Crystal & Space group & System & Functional & Remark & Result & experiment \\
\hline
Sc4PtZnAlGa & R3m & - & PBEsol & - & volume 18.1 Å³/atom & - \\
Pb$_{3}$SnSe$_{3}$Te & Amm2, No. 38 & -3% biaxial strain in (001), no Poisson relaxation & TASK & - & median of the optical transition energies 3.049 eV & - \\
Sr$_{2}$Pd$_{4}$As$_{3}$Bi & P$\bar{4}$m2, No. 115 & - & PBEsol & - & ΔE$_{f}$ -0.72 eV/atom & - \\
CdHgSeTe & P4/nmm, No. 129 & - & PBEsol & - & volume 25.2 Å³/atom & - \\
Ba$_{6}$Re$_{2}$N$_{6}$O & R$\bar{3}$, No. 148 & -1.6% biaxial strain parallel to (0001) & PBEsol & - & volume 20.9 Å³/atom & - \\
Ta-Mo-Al-Ni compound Ta$_{2}$Mo$_{8}$AlNi & P$\bar{1}$, No. 2 & - & HSE06 & - & ΔE$_{f}$ 0.00 eV/atom & - \\
La$_{4}$Au$_{3}$Ge (lanthanum gold germanide) & Pmm2, No. 25 & - & WC & - & average DOS within approximately ±0.2 eV of the Fermi level 0.892 states/eV per atom & - \\
ordered ScSe$_{0.2}$S$_{0.8}$ & Immm, No. 71 & -1.5% axial strain in the [100] direction & r2SCAN & - & lattice parameter along the a axis 3.663 Å; b-axis lattice constant 5.272 Å; lattice parameter c 18.75 Å; density 3.962 g/cm^3; mean distance to the closest neighbouring atom 2.591 Å; shortest bond length from S to its first coordination sphere 2.561 Å & - \\
Zn$_{2}$Ge$_{2}$PAs$_{3}$ & Amm2, No. 38 & - & WC & doubtful: it includes the strain energy of another functional's geometry & relative energy E$_{rel}$ (reference: C2 ordering) 58.62 meV atom⁻¹ & - \\
Zr$_{2}$MnIr$_{2}$CuAl$_{2}$ & Fmm2, No. 42 & +0.75% biaxial strain parallel to (100) & PBEsol & - & volume 15.0 Å³/atom & - \\
Pt$_{3}$Ni$_{2}$GeSi$_{4}$ & Amm2, No. 38 & - & r2SCAN & - & calculated VBM–CBM gap 0.00 eV & - \\
WTa$_{2}$S$_{4}$Se$_{2}$ & P$\bar{6}$m2, No. 187 & - & rev-vdW-DF2 & - & volume 20.2 Å³/atom & - \\
V$_{10}$MnCuSi$_{4}$ (vanadium manganese copper silicide) & I$\bar{4}$2m, No. 121 & pressure: 5 GPa & BEEF-vdW & - & volume 12.4 Å³/atom & - \\
C$_{6}$H$_{6}$S$_{6}$ & P2$_{1}$/c, No. 14 & pressure: 4.5 GPa & r²SCAN+D3(BJ) & - & volume 11.2 Å³/atom & C6H6S6 (P21/c) at ambient pressure: volume = 13.81 Å³/atom (293 K, diffraction) \\
α-quartz GeO2 & P3121 & - & PBEsol & - & electron effective mass 0.40 m₀ & - \\
Co3Pt2Fe3 & R-3m & - & SCAN+rVV10 & - & total magnetic moment per atom 1.99 μB per atom & - \\
Ta$_{2}$NbGe$_{3}$C$_{6}$ & P3m1, No. 156 & - & HISS & - & volume 12.9 Å³/atom & - \\
monoclinic Sc$_{2}$O$_{3}$ & - & pressure: 3 GPa & HSE06 & - & largest Sc–ligand distance in the first coordination shell 2.351 Å; relative change in volume ΔV/V$_{0}$ -1.527 % & - \\
HfTi3C3Si & R3m & - & AM05 & - & average DOS within approximately ±0.2 eV of the Fermi level 0.291 states/eV per atom & - \\
La-Mn-Ti-Pb compound LaMnTiPb$_{2}$ & I$\bar{4}$m2, No. 119 & - & PBEsol & not the ground state; doubtful & total magnetic moment per atom 0.42 μB per atom & - \\
C$_{2}$N$_{2}$Te$_{4}$ & P2$_{1}$/c, No. 14 & - & rVV10 & - & density 4.027 g/cm^3; mean distance to the closest neighbouring atom 1.796 Å; lattice parameter along the a axis 9.493 Å; b-axis lattice constant 9.172 Å; lattice parameter c 11.46 Å; conventional unit cell angle β 111.7 deg & - \\
ZrTiNi$_{2}$Si$_{2}$ (zirconium titanium nickel silicide) & P$\bar{4}$m2, No. 115 & - & SevenNet-l3i5 (machine-learned potential) & - & stiffness matrix element C44 40.59 GPa; ν$_{VRH}$ 0.369; longitudinal sound velocity v$_{l}$ (polycrystalline) 6.321 km s⁻¹; transverse sound velocity v$_{t}$ of the polycrystalline aggregate 2.882 km s⁻¹; Debye temperature (elastic) 388.1 K & - \\
SrCoGaO6 & P312 & - & PET-OMat-S (machine-learned potential) & - & K$_{0}$ 84 GPa & - \\
Nb-W-Co-Ni compound Nb$_{2}$WCo$_{4}$Ni & Pmmm, No. 47 & - & r2SCAN & - & average DOS within approximately ±0.2 eV of the Fermi level 0.831 states/eV per atom & - \\
WS$_{3}$ (tungsten sulfide) & P$\bar{4}$2$_{1}$m, No. 113 & - & PBEsol & - & ΔE$_{f}$ -0.05 eV/atom & - \\
Mg$_{6}$S$_{2}$Se$_{3}$Te & Pm, No. 6 & - & PBEsol & - & electron effective mass 0.22 m₀ & - \\
NbMn$_{2}$Te$_{6}$ (niobium manganese telluride) & C2/m, No. 12 & +1.6% biaxial strain in (010), no Poisson relaxation & HSE06 & - & average DOS within approximately ±0.2 eV of the Fermi level 0.373 states/eV per atom; DOS spin polarization near E$_{F}$ 68.94 %; largest on-site spin moment 4.016 μB & - \\
SrMoAsO$_{2}$ & P4/mmm, No. 123 & - & PET-OMAD-S (machine-learned potential) & - & volume 16.1 Å³/atom & - \\
C12H8AgN5O3 & C2 & - & DD-r²SCANH & - & calculated E$_{g}$^dir 4.974 eV & - \\
Cd$_{6}$BeS$_{3}$Te$_{4}$ & R3m, No. 160 & pressure: 4 GPa & HSE06 & - & relative change in volume ΔV/V$_{0}$ -6.813 % & - \\
Ca$_{2}$TiS$_{2}$Se$_{2}$ & I4/mmm, No. 139 & - & PET-OMat-S (machine-learned potential) & - & isotropic shear modulus μ (Hill approximation) 24.92 GPa; Young's modulus (Voigt–Reuss–Hill average) 65.67 GPa; stiffness matrix element C11 108.3 GPa; stiffness matrix element C12 39.44 GPa; stiffness matrix element C13 37.73 GPa; stiffness matrix element C33 95.73 GPa & - \\
C$_{2}$H$_{4}$P$_{4}$ & Cc, No. 9 & - & r²SCAN+D3(BJ) & - & calculated E$_{g}$^dir 2.260 eV & - \\